DFT results

We ran PET-OMat-S (machine-learned potential) on Cu3AsS4 (Pc) and found that its volume is 18.6 Å3/atom. Experimentally, Cu3AsS4 (Pmn21) has a volume of 18.37 Å³/atom (diffraction). When WCo2Ni (P4/mmm) (-1.2% uniaxial strain along [001]) is calculated with SevenNet-0 (machine-learned potential), the volume is 11.8 Å3/atom. We ran PET-OMat-S (machine-learned potential) on Cu7Co (I4/mmm) and found that its volume is 11.7 Å3/atom. We ran vdW-DF3-opt2 on Pb2STe (Pmc21) (remark: doubtful: it relaxed to a cell whose proportions differ from the given one's by over 8%) and found that its volume is 36.7 Å3/atom.